Calculated properties

With HSE, we obtain for Fe9Co2Ni in P4/mmm, #123 a density of electronic states g(E) within roughly 0.4 eV on either side of the Fermi level of 0.315 states/eV per atom, a spin polarization near the Fermi level of -21.59 %, a G_VRH of 93.33 GPa, a VRH-averaged elastic modulus E of 234.6 GPa, a c11 of 314.5 GPa and a c12 of 62.02 GPa. Calculations on Sr2IrO4 in I4/mmm with DFT-LDA yield a formation enthalpy of -2.47 eV atom⁻¹. With PBEsol+SOC, we obtain for Fe14CoNi in I4/mmm, #139 (ε_biax = +2% in the (001) plane) a density of electronic states g(E) within roughly 0.4 eV on either side of the Fermi level of 0.938 states/eV per atom, a largest local spin magnetic moment μ_spin of 2.457 μ_B and a maximum magnitude of the site-projected orbital moment of 0.075 μ_B. With SG4, we obtain for V6WFe in Amm2, #38 (ε_biax = -0.5% in the (001) plane) a density of electronic states g(E) within roughly 0.2 eV on either side of the Fermi level of 1.112 states/eV per atom. Calculations on SbScO3 in R3m with HSE yield a formation enthalpy of -2.49 eV atom⁻¹. With GGA-PBEsol, we obtain for BeHgZn2S3Se in Cm, #8 a conduction-band effective mass of 0.15 mₑ. With r²SCAN, we obtain for Ta3In2S6 in R32 (remark: doubtful: this method may have relaxed the cell to another structure than the given one) a density of electronic states g(E) within roughly 0.4 eV on either side of the Fermi level of 0.253 states/eV per atom. Calculations on La3Cu4Al4 in I-43m, #217 (lattice parameters set to La3Cu4Sn4 values) with r²SCAN yield a reflectance at 589 nm of 61.75 %, a refractive index at 589 nm of 2.650, an extinction coefficient κ (λ = 589 nm) of 3.794, a refractive index at 193 nm of 0.967 and an extinction coefficient κ (λ = 193 nm) of 1.925. Calculations on scheelite SrWO4 (+3% [001]/[100] shear strain) with vdW-DF yield a conduction-band effective mass of 2.55 mₑ. Calculations on Fe5Ni7 in C2/m with GGA-PBEsol yield an atomic volume of 10.8 Å3/atom. With PET-MAD-S 1.6 (machine-learned potential), we obtain for ordered Sn0.1Ge0.3Si0.6 in Imm2, #44 an atomic volume of 22.2 Å3/atom. With GGA-PBEsol, we obtain for K2AgBr7 in I4/mmm, #139 a formation enthalpy of -0.90 eV atom⁻¹. Calculations on Hf2TaCo9 in R-3m, #166 with PET-OMat-S (machine-learned potential) yield an atomic volume of 12.7 Å3/atom. Calculations on MgSn3Se3Te in Pmm2, #25 with r²SCAN yield a reflectance at 589 nm of 53.43 %, a refractive index at 589 nm of 4.580, an extinction coefficient κ (λ = 589 nm) of 2.863, a refractive index at 193 nm of 1.251 and an extinction coefficient κ (λ = 193 nm) of 1.612. Calculations on Cr3Si-type V3Pt with GGA-PBEsol yield a calculated bandgap energy of 0.00 eV. In the lab, it shows a band gap of 0 eV (a metal, no gap). With r²SCAN, we obtain for NbVRu3Ge2 in R3m, #160 a formation enthalpy of -0.47 eV atom⁻¹.